## Li3CdIr4Rh4Al4 (space group #215)
SOGGA results
remark: doubtful
density of states within about 0.4 eV of the Fermi energy: 0.625 states/eV per atom

## Mn2Co21B6 (space group #225), P = 3 GPa
DFT (PBEsol) results
density of states within about 0.4 eV of the Fermi energy: 1.221 states/eV per atom
DOS spin polarization near EF: -17.19 %
highest spin moment of any atom: 2.241 Bohr magnetons

## HfTaNb2S8 (space group #12), +1% biaxial strain parallel to (100)
HSE06+D3(BJ) results
density of states within about 0.4 eV of the Fermi energy: 0.292 states/eV per atom

## Ni2Pd4Cu3In3 (space group #156), P = 9 GPa
DFT (r2SCAN) results
remark: doubtful: the average over energy may be far from the value at the Fermi level itself, and can even change the other way
density of states within about 0.4 eV of the Fermi energy: 0.479 states/eV per atom

## FeRu3 (space group #139)
DFT (r2SCAN) results
density of states within about 0.4 eV of the Fermi energy: 1.040 states/eV per atom
highest spin moment of any atom: 2.929 Bohr magnetons
atomic orbital magnetic moment (most magnetic element): 0.048 Bohr magnetons

## SrCa7Ni4 (space group P1), +4.5% biaxial strain in the (100) plane, other dimensions held
DFT (r2SCAN) results
density of states within about 0.4 eV of the Fermi energy: 0.826 states/eV per atom
E_strain: 18.70 meV per atom
mean in-plane normal stress in the tension-positive convention: 1.940 GPa

## MnFe3Ni12 (space group #123), -0.5% uniaxial deformation along [110]
DFT (PBEsol) results
density of states within about 0.4 eV of the Fermi energy: 0.841 states/eV per atom
DOS spin polarization near EF: -38.18 %
highest spin moment of any atom: 3.205 Bohr magnetons
E_strain: 0.264 meV per atom
uniaxial tensile stress (negative in compression): -1.542 GPa

## HfZrTi2Pd4Cu4Ga4 (space group #121)
DFT (r2SCAN) results
density of states within about 0.4 eV of the Fermi energy: 0.405 states/eV per atom

## Zr2FeSi3 (space group #194)
DFT (PBEsol) results
density of states within about 0.4 eV of the Fermi energy: 0.664 states/eV per atom
Hill-averaged shear modulus GH: 106.3 GPa
aggregate Young's modulus Y (VRH): 266.0 GPa
elastic constant C11: 297.6 GPa
elastic constant C12: 107.5 GPa
elastic constant C13: 107.8 GPa

## Mg2In4AlZnSn4 (space group #23), (010) in-plane biaxial strain of -1.5%, no out-of-plane cell relaxation
DFT (LDA) results
remark: doubtful
density of states within about 0.4 eV of the Fermi energy: 0.366 states/eV per atom

## Na2AlVO4 (space group #10)
DFT (PBEsol) results
remark: not the ground state
density of states within about 0.4 eV of the Fermi energy: 0.461 states/eV per atom
highest spin moment of any atom: 1.612 Bohr magnetons

## Ta3HfO8 (space group P2/c)
DFT (r2SCAN) results
remark: doubtful: the cells may differ in a second way, such as a distortion that only some of them made, so their differences needn't come from the stated change
density of states within about 0.4 eV of the Fermi energy: 0.535 states/eV per atom

## VAu4 (space group #12)
r2SCAN-L results
density of states within about 0.4 eV of the Fermi energy: 0.575 states/eV per atom
highest spin moment of any atom: 2.215 Bohr magnetons
measured: VAu4 (I4/m): ordered moment = 1 μB (for V, pulsed-field magnetization)

## Mn2PdAl3 (space group P4/mmm), spins alternating (110) planes
DFT (PBEsol) results
density of states within about 0.4 eV of the Fermi energy: 0.687 states/eV per atom
highest spin moment of any atom: 2.222 Bohr magnetons
energy referenced to the solution from a ferromagnetic initial guess: 138.3 meV per Mn atom

## MgNi2O4 (space group #88), collinear AFM, moments changing sign from one (001) plane to the next
DFT (LDA) results
density of states within about 0.4 eV of the Fermi energy: 0.440 states/eV per atom
highest spin moment of any atom: 0.708 Bohr magnetons

## Ta6Te (space group C2/c)
hybrid DFT (HSE06) results
density of states within about 0.4 eV of the Fermi energy: 0.456 states/eV per atom

## Hf4Mn2Fe3Co3 (space group C2/m)
DFT (PBEsol) results
density of states within about 0.4 eV of the Fermi energy: 1.192 states/eV per atom
DOS spin polarization near EF: -4.85 %
Hill-averaged shear modulus GH: 77.43 GPa
aggregate Young's modulus Y (VRH): 201.7 GPa
highest spin moment of any atom: 1.658 Bohr magnetons
ΔE relative to the P-1 configuration: -0.517 meV per atom

## Au3Ag4Pd2In3 (space group #156)
hybrid DFT (HSE06) results
density of states within about 0.4 eV of the Fermi energy: 0.279 states/eV per atom

## Mg4Pd2GaAl (space group P-6)
DFT (PBEsol) results
remark: doubtful: the k-mesh, or the interpolation on it, may be too coarse
density of states within about 0.4 eV of the Fermi energy: 0.290 states/eV per atom

## NbNi2 (space group #194), -2% biaxial strain parallel to (0001)
DFT (PBEsol) results
density of states within about 0.4 eV of the Fermi energy: 1.306 states/eV per atom
E_strain: 14.86 meV per atom
mean in-plane normal stress in the tension-positive convention: -9.493 GPa

## Sc5GeSeS4 (space group #12), +3.6% biaxial strain parallel to (010)
r2SCAN+SOC results
density of states within about 0.4 eV of the Fermi energy: 0.247 states/eV per atom

## Nb4W2Si3Ge (space group #8)
HISS results
density of states within about 0.4 eV of the Fermi energy: 0.423 states/eV per atom

## Zn4SiGe3As8 (space group #5)
DFT (PBEsol) results
density of states within about 0.4 eV of the Fermi energy: 0.119 states/eV per atom

## CoRh3Bi4P4 (space group P1)
AM05 results
density of states within about 0.4 eV of the Fermi energy: 0.279 states/eV per atom

## VW3Se5Te3 (space group P3m1)
hybrid DFT (HSE06) results
density of states within about 0.4 eV of the Fermi energy: 0.290 states/eV per atom
DOS spin polarization near EF: 9.85 %
highest spin moment of any atom: 1.846 Bohr magnetons

## AuLi2 (space group #62)
DFT (LDA) results
density of states within about 0.4 eV of the Fermi energy: 0.315 states/eV per atom

## MnFe14Co (space group #65), ε = +1% along [100], all other strain components zero
DFT (PBEsol) results
density of states within about 0.4 eV of the Fermi energy: 0.985 states/eV per atom
DOS spin polarization near EF: 31.34 %
highest spin moment of any atom: 2.312 Bohr magnetons
E_strain: 1.048 meV per atom
uniaxial tensile stress (negative in compression): 3.125 GPa

## CoIrAg14 (space group #65)
MN15-L results
density of states within about 0.4 eV of the Fermi energy: 0.452 states/eV per atom
DOS spin polarization near EF: -29.89 %
highest spin moment of any atom: 2.210 Bohr magnetons

## WPdSi (space group Pnma)
DFT (LDA) results
density of states within about 0.4 eV of the Fermi energy: 0.605 states/eV per atom

## V5B6 (space group #65), +1.2% biaxial strain parallel to (001)
DFT (PBEsol) results
density of states within about 0.4 eV of the Fermi energy: 0.382 states/eV per atom
E_strain: 4.968 meV per atom
mean in-plane normal stress in the tension-positive convention: 7.698 GPa

## NbHfPt2Se8 (space group #12), in the NbHfPt2S8 lattice
hybrid DFT (HSE06) results
density of states within about 0.4 eV of the Fermi energy: 0.207 states/eV per atom

## MnFePtCo (space group #44)
optB88-vdW results
density of states within about 0.4 eV of the Fermi energy: 1.351 states/eV per atom
highest spin moment of any atom: 2.460 Bohr magnetons